LiInO2 (space group I41/amd), (001) surface, 4.8 Å film | HSE06@PBE | theoretical band gap: 2.06 eV; vs expt.: bulk LiInO2 (tetragonal, I41/amd): band gap 4.0 eV (powder, UV-vis diffuse reflectance)
Cd2TeS (space group P-4m2) | PET-OMAD-S+D3(BJ) (machine-learned potential) | highest zone-centre vibration of the computed cell: 271.0 cm⁻¹ | energy of mixing from CdS and CdTe in the F-43m structure: 31.96 meV/atom